Ir3UB2 (#191), +0.5% uniaxial strain parallel to [0001]
functional: DFT (r2SCAN)
density of states within about 0.2 eV of the Fermi level: 0.468 states/eV per atom
spin polarisation near the Fermi level: 50.64 %
largest spin moment on one atom: 2.102 μB
energy relative to the unstrained cell: 0.245 meV/atom
uniaxial stress, positive in tension: 1.494 GPa

CoV (#221), +3% uniaxial strain parallel to [111]
functional: DFT (PBEsol)
theoretical band gap: 0.00 eV

ordered Sc0.5In0.5N (#156), -2.4% uniaxial strain parallel to [0001]
functional: DFT (PBEsol)
hole mass (harmonic mean over directions): 0.425 m_e

Co7Pt (Fm-3m), +3% biaxial strain in the (001) plane, other dimensions held
functional: rMGGAC
remark: doubtful: the cells may be in different spin or electronic states, so their differences needn't come from the stated change
net moment: 1.73 μB per atom

PtN2 (Pa-3), -1% biaxial strain in the (111) plane
functional: DFT (PBEsol)
volume: 9.1 Å³ per atom

La2Si2O7 (#12)
functional: DFT (LDA)
remark: doubtful
hole mass (harmonic mean over directions): 1.263 m_e

Pb3Sr (#221)
functional: SCAN
volume: 30.7 Å³ per atom
measured: Pb3Sr (P4/mmm): volume 30.84 Å³/atom (diffraction)

HfNb2Pd15Si3 (Cmmm), +0.8% uniaxial strain along [010]
functional: PET-OMAD-S (machine-learned potential)
volume: 15.1 Å³ per atom

Cu2CdI4 (#121)
functional: DFT (PBEsol)
elastic Debye temperature: 140.0 K

Sn3Mg3Se2Te4 (#12)
functional: hybrid DFT (HSE06)
lattice constant a: 18.59 Å
lattice constant b: 4.277 Å
lattice constant c: 8.633 Å
density: 5.468 g/cm³
mean distance to the nearest neighbour: 2.908 Å
β of the conventional cell: 103.8 °

CdZrO3 (R-3c)
functional: DFT (r2SCAN)
hole mass (harmonic mean over directions): 2.241 m_e

ramsdellite-type TiO2, +1.5% uniaxial strain parallel to [010]
functional: DD-r2SCANH
theoretical smallest direct gap: 4.569 eV
measured: unstrained TiO2 (anatase, I41/amd): smallest direct gap 3.5 eV